Computed values

Experimentally, YVO4 (I41/amd) has a thermal conductivity of 9.5 W/(m K) (single crystal, along c, undoped, approximate literature average), a thermal conductivity of 8.9 W/(m K) (in the basal plane, 295 K, quasi-one-dimensional flash method) and a thermal conductivity of 12.1 W/(m K) (along c, 295 K, quasi-one-dimensional flash method).
Task: estimate the r2SCAN result for YVO4 in I41/amd.
Answer: lowest zone-center optical phonon frequency (negative if imaginary) 92.48 cm⁻¹, direction-averaged lattice contribution to the thermal conductivity at 300 K 9.415 W/mK, 300 K lattice thermal conductivity (LTC) transverse to the c axis 8.257 W/mK, lattice thermal conductivity in the c direction at 300 K 11.73 W/mK and κ_l,avg (300 K, no isotope scattering) 9.425 W/mK

Q: What does r2SCAN+D3(BJ) give for AlBi3S6 in R3m?
A: The lowest zone-center optical phonon frequency (negative if imaginary) is 17.51 cm⁻¹.

Q: What does r2SCAN give for NaCs2SbSe4 in I-42m?
A: The lowest zone-center optical phonon frequency (negative if imaginary) is 35.55 cm⁻¹, the average high-frequency dielectric constant is 4.174, the isotropically averaged refractive index n(λ → ∞) is 2.043 and the birefringence n_∥ − n_⊥ relative to the optic axis is 0.011.

Q: What does GFN1-xTB (tight binding) give for rock-salt PbSe in Fm-3m (-3.6% uniaxial strain along [111], other dimensions held)?
A: The lowest zone-center optical phonon frequency (negative if imaginary) is -44.49 cm⁻¹.

Q: What does r2SCAN give for V2CdTe4 in C2/m?
A: The lowest zone-center optical phonon frequency (negative if imaginary) is 47.04 cm⁻¹.

Task: estimate the PBEsol result for Al2GaP2Sb in P3m1.
Answer: lowest zone-center optical phonon frequency (negative if imaginary) 57.12 cm⁻¹, direction-averaged lattice contribution to the thermal conductivity at 300 K 23.35 W/mK, 300 K lattice thermal conductivity (LTC) transverse to the c axis 28.52 W/mK, lattice thermal conductivity in the c direction at 300 K 12.99 W/mK and κ_l,avg (300 K, no isotope scattering) 23.58 W/mK

Q: What does r2SCAN give for Ga2Ag2LaMg in P-3m1?
A: The lowest zone-center optical phonon frequency (negative if imaginary) is 65.15 cm⁻¹.

Q: What does LDA give for GeSb2Se4 in R-3m?
A: The lowest zone-center optical phonon frequency (negative if imaginary) is 44.18 cm⁻¹.

Task: estimate the PBEsol result for CuRh2Hf in Fm-3m.
Answer: lowest zone-center optical phonon frequency (negative if imaginary) 154.4 cm⁻¹, dimensionless electron–phonon coupling λ_el-ph 0.593 and electronic mean free path ℓ at 300 K 3.135 nm

Task: estimate the SevenNet-l3i5 (machine-learned potential) result for WGe2 in I4/mmm (+1% biaxial strain parallel to (001)).
Answer: lowest zone-center optical phonon frequency (negative if imaginary) 111.2 cm⁻¹

Q: What does PBEsol give for Sc2ZnAl3 in R-3m (+0.75% biaxial strain in the (0001) plane)?
A: The lowest zone-center optical phonon frequency (negative if imaginary) is 114.2 cm⁻¹.

Q: What does MACE-MPA-0+D3(BJ) (machine-learned potential) give for cinnabar-type HgSe in P3221 (-1.5% biaxial strain parallel to (11-20))?
A: The lowest zone-center optical phonon frequency (negative if imaginary) is 28.56 cm⁻¹.